First-principles data

K3SbTe3 (P213), temperature: 600, bands: hse06, doping: 21 by Boltzmann transport at a constant relaxation time (r2SCAN's bands fitted to HSE06's, with spin-orbit coupling) -> p-type Seebeck coefficient S (CRTA, p = 10²¹ cm⁻³, T = 600 K) 120 μV/K, conductivity mass for p-type doping of 10²¹ cm⁻³ at 600 K 7.56 m₀, Nv*K* at 600 K for a hole density of 10²¹ cm⁻³ 0.2, p-type power factor maximised over carrier concentration at 600 K for a 10 fs scattering time 7.0 μW/(cm K²), maximum p-type power factor along the best axis at 600 K (τ = 10 fs) 7.0 μW/(cm K²), p-type power factor anisotropy at 600 K (best-axis peak over worst-axis value at the same doping) 1.0
sulvanite-type copper tantalum telluride by r2SCAN+rVV10 -> density ρ 7.13 g/cm³, formation energy with respect to competing phases -70 meV/atom, cohesive energy Ec 4.14 eV/atom
cubic Ba2ZnMoO6 (Fm-3m) by r2SCAN+U -> density ρ 6.62 g/cm³, formation energy with respect to competing phases -7 meV/atom
(20-23) hexagonal nickel(II) selenide surface by r2SCAN -> work function Φ 5.06 eV
triclinic Fe5Ti2WO12 (P1) by r2SCAN+U (remark: the magnetic order is undecided) -> site magnetic moment (max.) 3.43 Bohr magnetons, μ0M 0.00 T, FM stabilisation energy against the most favourable competing order -16 meV per magnetic atom
tetragonal PrNi2Si2 (I4/mmm) by r2SCAN -> heat of formation -0.80 eV/atom
Mg2SiO4 (Cmc21) by r2SCAN -> V/N 8.7 A^3/atom; vs measured: Mg2SiO4 (Pnma): volume = 10.37 Å³/atom (295 K, diffraction)
rhombohedral Be2AlNbO6 (R-3) by r2SCAN -> modulus of elasticity in shear 136 GPa, modulus of elasticity 340 GPa